First-principles data

At the the study of a defect in DD-RSH-CAM (with r²SCAN's lattice and size correction) level, indium on the silicon site (InSi) in forsterite (Mg₂SiO₄) (Pnma) shows a donor level below the CBM (DD-RSH-CAM) of 6.99 eV, a DD-RSH-CAM acceptor transition level of the defect relative to the valence band maximum of 3.39 eV and a DD-RSH-CAM energy separation between the deepest defect level and the nearer of the VBM and CBM of 3.39 eV.
According to r²SCAN+rVV10, PtLaSr (Pmmn) has a net magnetization of 0.00 μB per atom.
At the a hydrogen-like model (on r²SCAN's band mass) level, an interstitial hydrogen atom (Hᵢ) in SnGe₂O₆ (C2/c) (remark: a hydrogen-like estimate) shows a defect donor level below the conduction band edge of 0.08 eV and a deepest defect level measured from the nearest band edge of 0.08 eV.
At the r²SCAN+rVV10 level, Sc₂PbO₂ (I4/mmm) shows a V/N of 17.2 Å³ per atom.
Experimentally, Cu2SrGeS4 (P32) has a volume of 20.81 Å³/atom (diffraction). According to r²SCAN+rVV10, Cu₂SrGeS₄ (I4̄2m) has a V/N of 20.0 Å³ per atom.
According to RPBE, the (101̄4) surface of TaHfC₂ (R3̄m) (remark: on (10−14), O next to Hf, H to C) has a final-state energy EFS for H₂O dissociation (adjacent fragments, RPBE) of -0.62 eV.
According to r2SCAN, the (100) surface of Ir₃Sr₂O₈ (C2/m) has a H adsorption energy at an anion site of -0.67 eV.
According to r²SCAN, against HSE06's band edges, antimony on the vanadium site (Sb_V) in V₂Ba₂O₇ (P1̄) has a defect donor level below the conduction band edge of 4.02 eV, an acceptor level above the VBM of 4.09 eV, a deepest defect level measured from the nearest band edge of 1.13 eV, a defect emission peak energy of 2.46 eV and a classical carrier capture barrier ΔEb of 1.21 eV.
At the r2SCAN level, the (112) surface of GaZnAg₆ (P4/mmm) shows an electron work function of 4.51 eV.
At the r2SCAN level, interstitial O in CoAl4 (Cmmm) shows a volume occupied by a single inserted O atom of 10.8 Å^3 and a change in total cell magnetisation on addition of one oxygen atom of 0.00 μB.
Experimentally, Ga2S3 (Cc) has a density of 3.6 g/cm³ and a cohesive energy of 3.92 eV per atom (heats of formation). At the r2SCAN level, monoclinic Ga₂S₃ shows a mass per unit volume of 3.56 g/cc, an energy above the convex hull of competing phases of -32 meV/atom and an E_coh per atom of 3.70 eV/atom.
At the the RPA on formation and cohesion (on r²SCAN's orbitals) level, Zr₆N (P3̄1m) shows a RPA atomization energy per atom of 6.31 eV/atom.
At the r2SCAN level, Ba3CaNb2O9 (P-3m1) shows a computed lowest direct bandgap of 3.42 eV.
According to r²SCAN+rVV10, the (112) surface of Sn₂InAs (I4̄2d) has a surface energy γ of 0.54 J m⁻².
At the r2SCAN level, PtV₆₄Si₃₁C₃₂ (P6̄m2) shows a formation energy of -0.59 eV/atom.
At the r2SCAN level, PbZn2GeN4 (Pmn21) shows a V/N of 12.8 Å³ per atom.